DFT results

formula; space group; system; method; computed lowest direct bandgap [eV]; experimental value
MgAgCl3; No. 148; (11-20)-oriented surface, d_slab = 13.0 Å; DFT-LDA; 2.603; -
Cs2PtF4Cl2; No. 139; (100)-oriented surface, d_slab = 13.9 Å; HSE12; 4.170; -
KPF6; R-3; (11-20) surface, 14.6 Å film; GGA-PBEsol; 7.235; -
SrCu2SiS4; No. 121; -; r2SCAN+SOC; 1.781; SrCu2SiS4 (P31): smallest direct gap = 3.4 eV (powder, diffuse reflectance)